At the r2SCAN+rVV10 level, Ba3Ca2Sb3 [P63/mcm] shows a volume per atom of 37.2 A^3/atom. According to DFT (r2SCAN), SrPtIO6 [P312, #149] has a volume per atom of 14.7 A^3/atom. According to r2SCAN+rVV10, CrAsF [C2/m] has a volume per atom of 15.3 A^3/atom. Experimentally, Cd2Re2O7 (Fd-3m) has a volume of 12.13 Å³/atom (diffraction). At the rev-vdW-DF2 level, Cd2Re2O7 [Fd-3m, #227] shows a volume per atom of 12.4 A^3/atom. At the r2SCAN+rVV10 level, a randomly substituted solid solution of Ge0.938Pd0.062S [Pnma, #62] (remark: The cell didn't keep the structure that is given, since its layers have bonded to each other (one Pd-S contact between them has closed from 3.23 to 2.46 Å), so its values are those of a distorted form) shows a volume per atom of 20.7 A^3/atom. Experiment gives InSb (F-43m) a volume of 34.12 Å³/atom (diffraction). According to revTPSS, zinc blende InSb has a volume per atom of 35.0 A^3/atom. According to r2SCAN+rVV10, La3GaN [Cmcm] has a volume per atom of 25.5 A^3/atom. At the r2SCAN+U level, MoOF2 [I4/m, #87] shows a volume per atom of 15.1 A^3/atom. At the DFT (r2SCAN) level, Sc2Mg2C [R-3m, #166] shows a volume per atom of 20.1 A^3/atom. In the lab, Sb2S3 (Pnma) shows a volume of 24.41 Å³/atom (diffraction). According to revTPSS, stibnite Sb2S3 [Pnma, #62] has a volume per atom of 24.9 A^3/atom. According to DFT (r2SCAN), Ca5TaN4F2 [Amm2] has a volume per atom of 16.1 A^3/atom. According to DFT (r2SCAN), La2RuSi2 [C2/m, #12] has a volume per atom of 22.9 A^3/atom. According to r2SCAN+U, Ca2CoRuO6 [P-1, #2] has a volume per atom of 11.2 A^3/atom. At the DFT (r2SCAN) level, RbEuTiO4 [P4/nmm, #129] shows a volume per atom of 14.3 A^3/atom. According to DFT (r2SCAN), Li6AgU2N6 [P-31c, #163] has a volume per atom of 11.2 A^3/atom. At the DFT (r2SCAN) level, Ca2NbO4 [Pbam, #55] shows a volume per atom of 12.7 A^3/atom. At the hybrid DFT (HSE06) level, BiMnO3 [C2/c, #15] shows a volume per atom of 12.5 A^3/atom. According to r2SCAN+rVV10, NaAg2VF8 [Pm] has a volume per atom of 12.6 A^3/atom. According to DFT (r2SCAN), LiPb(CO3)2 [R-3] has a volume per atom of 11.0 A^3/atom. As measured, SrCd2Sb2 (P-3m1) has a volume of 30.04 Å³/atom (diffraction). At the revTPSS level, SrCd2Sb2 [P-3m1, #164] shows a volume per atom of 30.1 A^3/atom. At the DFT (r2SCAN) level, LaNb4S8 [C2/m, #12] shows a volume per atom of 22.3 A^3/atom. According to r2SCAN+rVV10, Ba3NS [C2/c, #15] has a volume per atom of 33.8 A^3/atom.